With GGA-PBEsol, we obtain for Rh (P63/mmc) an aggregate shear-wave velocity VS of 3.489 km/s and a Debye temperature from elastic constants of 485.8 K. Experimentally, Rh (Fm-3m) has a transverse speed of sound of 3470 m/s and a Debye temperature of 512 K (compiled low-temperature limit).

With r²SCAN, we obtain for Li6TePo2 (Immm, No. 71) a computed electronic band gap of 2.7 eV.

With GGA-PBEsol, we obtain for MgCu2GeSe4 (I-42m, No. 121) (-1.5% uniaxial strain along [001]) a strain energy of 0.599 meV atom⁻¹ and a uniaxial tensile stress (negative in compression) of -0.566 GPa.

With HSE12s, we obtain for TaMoSi4C6 (P3m1) a computed electronic band gap of 0.0 eV.

Calculations on Sc2HfVO (P4/mmm, No. 123) with CHGNet 0.3.0 (machine-learned potential) (remark: not the ground state; without LO-TO splitting) yield a highest-frequency Γ mode without LO–TO splitting of 403 cm⁻¹.

Calculations on Sr2MgBi2 (Cmc2_1, No. 36) with PET-MAD-S 1.6 (machine-learned potential) yield a lowest zone-center optical phonon frequency (negative if imaginary) of 46.64 cm⁻¹, a κl,avg (300 K) of 1.234 W/m-K and an average κL at room temperature (isotopically pure) of 1.241 W/m-K.

With WC, we obtain for LiC (Immm, No. 71) an E_f of 0.1 eV per atom. In the lab, it shows a formation enthalpy of -59.4 kJ/mol for Li2C2 (give or take 0.022, at 298 K, from the heat of hydrolysis).

With r²SCAN, we obtain for wolframite InTaO4 (P2/c) (+0.5% biaxial strain in the (001) plane) a computed electronic band gap of 4.2 eV.

Calculations on TiAgZnSn (P4mm, No. 99) with r²SCAN yield an electronic density of states near the Fermi level (within about 0.2 eV) of 0.501 states/eV per atom, a ⟨vF⟩ of 3.699 10⁵ m/s, a ħω_p (directional average) of 3.667 eV, a Drude ħω_p (ab-plane component) of 4.301 eV, an intraband plasma energy for polarisation parallel to the c axis of 1.829 eV and an orientation-averaged ρλ product of 17.04 10⁻¹⁶ Ω m².

Calculations on Ca2BeN2 (I4/mmm, No. 139) with GGA-PBEsol yield a lowest zone-center optical phonon frequency (negative if imaginary) of 168.7 cm⁻¹, a κl,avg (300 K) of 14.51 W/m-K, a 300 K lattice thermal conductivity (LTC) transverse to the c axis of 15.67 W/m-K, a lattice thermal conductivity in the c direction at room temperature of 12.19 W/m-K and an average κL at room temperature (isotopically pure) of 15.03 W/m-K.

With GGA-PBEsol, we obtain for Mg2Co3Ga (R-3m, No. 166) (+1% biaxial strain in the (0001) plane) a lowest zone-center optical phonon frequency (negative if imaginary) of 139.6 cm⁻¹.

Calculations on MgZn4SSe4 (I-4m2, No. 119) (-2% uniaxial strain along [001]) with r²SCAN (remark: without LO-TO splitting) yield a highest-frequency Γ mode without LO–TO splitting of 346 cm⁻¹.

Calculations on Pb2SeS (C2/m, No. 12) with GGA-PBEsol yield an E_f of -0.5 eV per atom.

With GGA-PBEsol, we obtain for BaRh2Zn3 (P6/mmm, No. 191) a bulk modulus of 96 GPa.

With PET-OMAD-S (machine-learned potential), we obtain for Cu2SiS2Se (Imm2, No. 44) a bulk modulus of 83 GPa.

With r²SCAN, we obtain for KGaGeSeS3 (P1, No. 1) (remark: without LO-TO splitting) a highest-frequency Γ mode without LO–TO splitting of 384 cm⁻¹.

Calculations on NaC2O2 (C2/m, No. 12) with GGA-PBEsol yield a ρ_calc of 2.044 g/cm³, an average nearest-neighbor distance ⟨dNN⟩ of 1.487 Å, a cell length a of 12.41 Å, a b-axis lattice constant of 6.238 Å, a cell parameter along the c axis of 3.423 Å and a lattice angle β of the conventional cell of 104.3 °.

Calculations on La6LuScO2 (Fm-3m, No. 225) with r2SCAN+D3(BJ) yield a V/N of 27 A^3/atom.

With SOGGA, we obtain for Rb2CaMgBi2 (P-4m2) (remark: doubtful) a static k value of 14.

With GGA-PBEsol, we obtain for KHg2AlS4 (I222, No. 23) (remark: without LO-TO splitting) a highest-frequency Γ mode without LO–TO splitting of 429 cm⁻¹.

With GGA-PBEsol, we obtain for Ga2PAs (R-3m, No. 166) a lowest zone-center optical phonon frequency (negative if imaginary) of 46.91 cm⁻¹, a κl,avg (300 K) of 28.18 W/m-K, a 300 K lattice thermal conductivity (LTC) transverse to the c axis of 29.22 W/m-K, a lattice thermal conductivity in the c direction at room temperature of 26.11 W/m-K and an average κL at room temperature (isotopically pure) of 28.91 W/m-K. Experiment gives GaP0.5As0.5 (alloy, F-43m) a thermal conductivity of 0.14 W/(cm K) (polycrystal, 273 K, Te-, Se- or Si-doped, n = 2-4e18 cm-3).

With PET-OMat-S (machine-learned potential), we obtain for TaNiCo4 (F-43m, No. 216) a V/N of 12 A^3/atom.

With SevenNet-0 (machine-learned potential), we obtain for ScPdNi4 (F-43m, No. 216) (+3% uniaxial strain along [110], other dimensions held) a strain energy of 8.709 meV atom⁻¹ and a uniaxial tensile stress (negative in compression) of 6.957 GPa.

With r²SCAN, we obtain for Zn2SSe (P-4m2, No. 115) (+0.8% biaxial strain in the (001) plane) a lowest zone-center optical phonon frequency (negative if imaginary) of 65.00 cm⁻¹, a mean high-frequency relative permittivity of 5.921, a static refractive index n(0) averaged over directions of 2.433 and a signed birefringence (nε − nω) of -0.019.